{"compound": "ScSbSeTe₂", "system": "sheet, ε_biax = +1.2% in plane", "method": "DFT-PBEsol", "remark": "without LO-TO splitting", "highest phonon wavenumber at q = 0 (without LO–TO splitting) [cm⁻¹]": 239}
{"compound": "SnAlBa", "space_group": "P6̄m2", "method": "DFT-PBEsol", "remark": "without LO-TO splitting", "highest phonon wavenumber at q = 0 (without LO–TO splitting) [cm⁻¹]": 309}
{"compound": "GaInPAs", "space_group": "P4̄m2", "system": "-1.2% biaxial strain parallel to (110)", "method": "DFT-PBE", "remark": "without LO-TO splitting", "highest phonon wavenumber at q = 0 (without LO–TO splitting) [cm⁻¹]": 333}
{"compound": "germanium telluride (GeTe)", "system": "sheet, ε_biax = +1% in plane", "method": "DFT-PBEsol", "remark": "without LO-TO splitting", "highest phonon wavenumber at q = 0 (without LO–TO splitting) [cm⁻¹]": 198}
{"compound": "Cu₂HfSc", "space_group": "P4/mmm", "system": "+1% axial strain in the [100] direction", "method": "DFT (LDA)", "remark": "without LO-TO splitting", "highest phonon wavenumber at q = 0 (without LO–TO splitting) [cm⁻¹]": 235}
{"compound": "AlGaLa₂S₆", "space_group": "C2/m", "method": "MACE-MPA-0 (machine-learned potential)", "remark": "without LO-TO splitting", "highest phonon wavenumber at q = 0 (without LO–TO splitting) [cm⁻¹]": 334}
{"compound": "SiGe", "space_group": "Pmma", "system": "+1% biaxial strain parallel to (001)", "method": "GFN1-xTB (tight binding)", "remark": "without LO-TO splitting", "highest phonon wavenumber at q = 0 (without LO–TO splitting) [cm⁻¹]": 425, "experimental value": "Si0.5Ge0.5 (diamond-type random alloy, Fd-3m): highest zone-centre phonon = 490 cm⁻¹ (film, 300 K, Raman scattering)"}
{"compound": "cubic diamond (carbon)", "system": "-1% biaxial strain parallel to (001)", "method": "PBE+D4", "remark": "without LO-TO splitting", "highest phonon wavenumber at q = 0 (without LO–TO splitting) [cm⁻¹]": 1331, "experimental value": "unstrained C (diamond, Fd-3m): highest zone-centre phonon = 1332 cm⁻¹ (single crystal, T2g, Raman)"}
{"compound": "beta-sodium disulfide", "system": "uniaxial strain ∥ [0001]: +1%, transverse dimensions constant", "method": "DFT-PBE", "remark": "without LO-TO splitting", "highest phonon wavenumber at q = 0 (without LO–TO splitting) [cm⁻¹]": 431, "experimental value": "unstrained NaS (P63/mmc): highest zone-centre phonon = 450 cm⁻¹ (powder, Raman)"}
{"compound": "Sc₂LaF₉", "space_group": "Cmmm", "method": "PET-MAD-S 1.6 (machine-learned potential)", "remark": "without LO-TO splitting", "highest phonon wavenumber at q = 0 (without LO–TO splitting) [cm⁻¹]": 624}
{"compound": "ZrBeSi", "space_group": "P63/mmc", "system": "-3% biaxial strain in the (11-20) plane", "method": "DFT (LDA)", "remark": "without LO-TO splitting", "highest phonon wavenumber at q = 0 (without LO–TO splitting) [cm⁻¹]": 736}
{"compound": "B₄N₃P", "space_group": "P4̄3m", "method": "DFT (r2SCAN)", "remark": "without LO-TO splitting", "highest phonon wavenumber at q = 0 (without LO–TO splitting) [cm⁻¹]": 1191}
{"compound": "Mn2CoAgSb2", "space_group": "R3m", "method": "PET-OMat-S (machine-learned potential)", "remark": "without LO-TO splitting", "highest phonon wavenumber at q = 0 (without LO–TO splitting) [cm⁻¹]": 241}
{"compound": "In₂GeSiO₇", "space_group": "Cm", "system": "+0.75% biaxial strain parallel to (100)", "method": "DFT-PBE", "remark": "without LO-TO splitting", "highest phonon wavenumber at q = 0 (without LO–TO splitting) [cm⁻¹]": 1034}
{"compound": "AgCrS2", "space_group": "R3m", "system": "+2% biaxial strain in the (0001) plane", "method": "DFT (r2SCAN)", "remark": "without LO-TO splitting", "highest phonon wavenumber at q = 0 (without LO–TO splitting) [cm⁻¹]": 376}
{"compound": "MgGeSi", "space_group": "R3m", "method": "PET-OMAD-S (machine-learned potential)", "remark": "without LO-TO splitting", "highest phonon wavenumber at q = 0 (without LO–TO splitting) [cm⁻¹]": 338}
{"compound": "AlGa₅Sb₆", "space_group": "P31m", "method": "DFT (LDA)", "remark": "without LO-TO splitting", "highest phonon wavenumber at q = 0 (without LO–TO splitting) [cm⁻¹]": 311}
{"compound": "AlYN₂", "space_group": "R3̄m", "method": "PET-MAD-S 1.6 (machine-learned potential)", "remark": "without LO-TO splitting", "highest phonon wavenumber at q = 0 (without LO–TO splitting) [cm⁻¹]": 672}
{"compound": "RuCo", "space_group": "Cmcm", "method": "DFT-PBEsol", "remark": "without LO-TO splitting", "highest phonon wavenumber at q = 0 (without LO–TO splitting) [cm⁻¹]": 342}
{"compound": "Ni₅PtCoMn", "space_group": "Pmmm", "method": "PET-OMat-S (machine-learned potential)", "remark": "without LO-TO splitting", "highest phonon wavenumber at q = 0 (without LO–TO splitting) [cm⁻¹]": 263}
{"compound": "Li₂BrI", "space_group": "R3m", "method": "PET-OMat-S (machine-learned potential)", "remark": "without LO-TO splitting", "highest phonon wavenumber at q = 0 (without LO–TO splitting) [cm⁻¹]": 332}
{"compound": "ZnBeO₂", "space_group": "P3m1", "system": "-0.75% biaxial strain parallel to (0001)", "method": "DFT-PBE", "remark": "without LO-TO splitting", "highest phonon wavenumber at q = 0 (without LO–TO splitting) [cm⁻¹]": 823}
{"compound": "PbCu₂CaSe₄", "space_group": "I4̄", "method": "MACE-MPA-0 (machine-learned potential)", "remark": "without LO-TO splitting", "highest phonon wavenumber at q = 0 (without LO–TO splitting) [cm⁻¹]": 198}
{"compound": "manganese(II) bromide (MnBr₂)", "system": "sheet, ε_biax = +1% in plane", "method": "DFT-PBE", "remark": "without LO-TO splitting", "highest phonon wavenumber at q = 0 (without LO–TO splitting) [cm⁻¹]": 213}
{"compound": "NbTiVO₆", "space_group": "Cm", "method": "MACE-MPA-0 (machine-learned potential)", "remark": "without LO-TO splitting", "highest phonon wavenumber at q = 0 (without LO–TO splitting) [cm⁻¹]": 730}
{"compound": "cadmium chloride (CdCl₂)", "space_group": "R3̄m", "system": "+1.5% shear, axes [11̄00] and [0001]", "method": "MACE-MPA-0+D3(BJ) (machine-learned potential)", "remark": "without LO-TO splitting", "highest phonon wavenumber at q = 0 (without LO–TO splitting) [cm⁻¹]": 229}
{"compound": "Ag5NiSn2", "space_group": "Pmmn", "method": "DFT-PBEsol", "remark": "without LO-TO splitting", "highest phonon wavenumber at q = 0 (without LO–TO splitting) [cm⁻¹]": 179}
{"compound": "copper(II) selenide (CuSe)", "space_group": "P4/nmm", "method": "PBE+D3(BJ)", "remark": "without LO-TO splitting", "highest phonon wavenumber at q = 0 (without LO–TO splitting) [cm⁻¹]": 239, "experimental value": "CuSe (hexagonal CuSe, P63/mmc): highest zone-centre phonon = 262 cm⁻¹ (powder, micro-Raman spectroscopy)"}
{"compound": "hafnium nitride (HfN)", "space_group": "P6₃/mmc", "system": "at 15 gigapascals", "method": "DFT-PBE", "remark": "without LO-TO splitting", "highest phonon wavenumber at q = 0 (without LO–TO splitting) [cm⁻¹]": 697}
{"compound": "nickel monosilicide (NiSi)", "space_group": "Pmmn", "system": "-0.75% axial strain in the [100] direction", "method": "PET-OMat-S (machine-learned potential)", "remark": "without LO-TO splitting", "highest phonon wavenumber at q = 0 (without LO–TO splitting) [cm⁻¹]": 423, "experimental value": "NiSi (Pnma): highest zone-centre phonon = 398 cm⁻¹ (film, Raman scattering at room temperature)"}
{"compound": "Mo₂WSi₆", "space_group": "C222", "system": "-1.5% axial strain in the [010] direction", "method": "PET-OMAD-S (machine-learned potential)", "remark": "without LO-TO splitting", "highest phonon wavenumber at q = 0 (without LO–TO splitting) [cm⁻¹]": 411}
{"compound": "γ-titanium monohydride", "space_group": "P4₂/mmc", "system": "+1.2% biaxial strain parallel to (001)", "method": "DFT-PBEsol", "remark": "without LO-TO splitting", "highest phonon wavenumber at q = 0 (without LO–TO splitting) [cm⁻¹]": 1441}